DFT results

Task: estimate the revTPSS result for NbBiTe₄ in P2₁/m (remark: doubtful: it includes the strain energy of another functional's geometry).
Answer: ΔHf -0.21 eV atom⁻¹

Task: estimate the DFT-PBEsol result for AlIn₅N₆ in Cm.
Answer: ⟨dNN⟩ (In site, 4-fold coordination) 2.151 Å

Task: estimate the DFT-PBEsol result for Al₆GaInN₈ in Pm (uniaxial strain ∥ [010]: +2.4%).
Answer: elastic strain energy 5.389 meV/atom and uniaxial normal stress (compression negative) 6.483 GPa

Q: What does PW91 give for MoTiN in Imma (uniaxial strain ∥ [010]: +1%)?
A: The electronic density of states near the Fermi level (within about 0.2 eV) is 0.609 states/eV per atom.

As measured, unstrained SnTe (Fm-3m) has a volume of 31.55 Å³/atom (diffraction).
Task: estimate the LAK result for rock-salt SnTe in Fm-3m (-1% biaxial strain in the (001) plane).
Answer: atomic volume 34.3 A^3/atom

Experiment gives ZnS (hexagonal (C6v)) an electron mass of 0.28 m_e (single crystal).
Task: estimate the mBJ result for 8H-ZnS.
Answer: electron effective mass m* 0.27 m0

Task: estimate the DFT-PBE result for Mg2BiTaN4 in I-4m2.
Answer: atomic volume 12.6 A^3/atom

Q: What does DFT-PBEsol give for Ni₂La in P6/mmm (fixed LaAg₂ cell)?
A: The mean nearest-neighbour distance is 2.932 Å and the ⟨dNN⟩ (Ni site, 3-fold coordination) is 2.757 Å.

In experiments on Sc2O3 (Ia-3), the highest zone-centre phonon is 669 cm⁻¹ (powder, Raman).
Q: What does PET-OMAD-S (machine-learned potential) give for Sc₂O₃ in R3̄c (remark: without LO-TO splitting)?
A: The maximum zone-center phonon frequency (no LO-TO splitting) is 634 cm⁻¹.

Task: estimate the DFT-PBE result for Ni₃B in R3̄c (fixed Ni₃C cell) (remark: doubtful).
Answer: electronic density of states near the Fermi level (within about 0.2 eV) 0.467 states/eV per atom

Task: estimate the HSEsol result for ScInN2 in P3m1.
Answer: theoretical band gap 2.29 eV

Q: What does SevenNet-0 (machine-learned potential) give for Ge3Si5 in Pmm2 (+4.5% biaxial strain in the (001) plane)?
A: The elastic strain energy is 31.51 meV/atom and the mean in-plane stress σ∥ (positive = tensile) is 5.003 GPa.

Task: estimate the DFT (LDA) result for FeCoNiAl in P4mm.
Answer: theoretical band gap 0.00 eV

Q: What does DFT-PBE give for Al₂Cs₂SO₃ in R3̄m (under biaxial strain of +1.5% in the (0001) plane)?
A: The theoretical band gap is 3.26 eV.

Q: What does r2SCAN+D3(BJ) give for Al₆PAs₅ in Cm?
A: The theoretical Eg (direct) is 2.163 eV.

Measurements on unstrained CaBe2As2 (P-3m1) find a = 3.876 Å (Guinier powder X-ray diffraction).
Task: estimate the DFT-r2SCAN result for CaBe2As2 in P-3m1 (+2% uniaxial strain along [0001]).
Answer: length of lattice vector a 3.866 Å, unit-cell edge length c 6.935 Å, density ρ 3.847 g/cm³, mean nearest-neighbour distance 2.456 Å, shortest Ca–X distance (X in the first shell) 2.969 Å and longest Ca bond length in the first coordination shell 2.969 Å

Q: What does rev-vdW-DF2 give for Sn₅S₃Se₇ in P3m1 (under biaxial strain of +3% in the (0001) plane)?
A: The elastic strain energy is 14.57 meV/atom and the mean in-plane stress σ∥ (positive = tensile) is 2.936 GPa.

Q: What does GFN1-xTB (tight binding) give for Sn4SiGe3 in P3m1 (+3% biaxial strain in the (0001) plane, other dimensions held)?
A: The elastic strain energy is 19.23 meV/atom and the mean in-plane stress σ∥ (positive = tensile) is 3.375 GPa.

Task: estimate the HSE06@PBE result for GeSi₅N₈ in I4̄ (under biaxial strain of -0.8% in the (001) plane).
Answer: theoretical Eg (direct) 5.270 eV

Task: estimate the DFT-PBE result for Sn₂Cu₃Bi₃ in Pmm2.
Answer: electronic density of states near the Fermi level (within about 0.2 eV) 0.400 states/eV per atom

Q: What does AM05 give for GaInO₃ in Cm (remark: doubtful)?
A: The harmonic mean of the directional hole effective masses is 3.711 m0.

Q: What does rev-vdW-DF2 give for SnGe₅ in Imm2 (under biaxial strain of +0.8% in the (100) plane)?
A: The atomic volume is 26.4 A^3/atom.

Q: What does DFT-PBEsol give for a two-dimensional (2D) nanosheet of AuBr (remark: without LO-TO splitting)?
A: The maximum zone-center phonon frequency (no LO-TO splitting) is 244 cm⁻¹.

Q: What does DFT-PBE give for Pb₃Ge₂Se₅ in R3̄m (under 1.5 GPa)?
A: The atomic volume is 26.3 A^3/atom.